{"formula": "Mo2CrC2", "sg": "No. 166", "xc": "HSE06", "DOS within ~0.2 eV of EF [states/eV per atom]": 0.339, "DOS spin polarization near EF [%]": -20.62, "highest spin moment of any atom [μB]": 2.380}
{"formula": "Ni3CoMn6", "sg": "No. 99", "xc": "SOGGA", "remark": "doubtful", "DOS within ~0.2 eV of EF [states/eV per atom]": 1.326, "DOS spin polarization near EF [%]": 34.97, "highest spin moment of any atom [μB]": 1.437}
{"formula": "Lu3PBi2", "sg": "No. 164", "case": "-2.25% biaxial strain in the (0001) plane", "xc": "TASK", "DOS within ~0.2 eV of EF [states/eV per atom]": 0.174}
{"formula": "MoZrS4", "sg": "No. 12", "xc": "r2SCAN+rVV10", "DOS within ~0.2 eV of EF [states/eV per atom]": 0.627}
{"formula": "Al3Ta", "sg": "No. 225", "xc": "HISS", "DOS within ~0.2 eV of EF [states/eV per atom]": 0.783, "mean Fermi velocity ⟨vF⟩ [10⁵ m/s]": 4.568}
{"formula": "FeMn3Ti4", "sg": "No. 123", "case": "+3% biaxial strain in the (100) plane", "xc": "AM05", "DOS within ~0.2 eV of EF [states/eV per atom]": 1.013}
{"formula": "Sn2ZrS3Te3", "sg": "P3m1", "case": "+1.6% uniaxial strain along [11-20], other dimensions held", "xc": "r2SCAN+rVV10", "DOS within ~0.2 eV of EF [states/eV per atom]": 0.191, "strain energy Es [meV/atom]": 1.867, "uniaxial stress (+ tensile, − compressive) [GPa]": 1.400}
{"formula": "AlB2-type CrB2", "sg": "P6/mmm", "case": "+1% biaxial strain in the (0001) plane", "experimental value": "unstrained CrB2 (hexagonal C32 (AlB2-type), P6/mmm): ordered moment 0.5 μB (single crystal, for Cr, neutron scattering)", "xc": "r2SCAN", "DOS within ~0.2 eV of EF [states/eV per atom]": 0.312, "mean Fermi velocity ⟨vF⟩ [10⁵ m/s]": 4.169, "DOS spin polarization near EF [%]": 61.67, "highest spin moment of any atom [μB]": 2.045}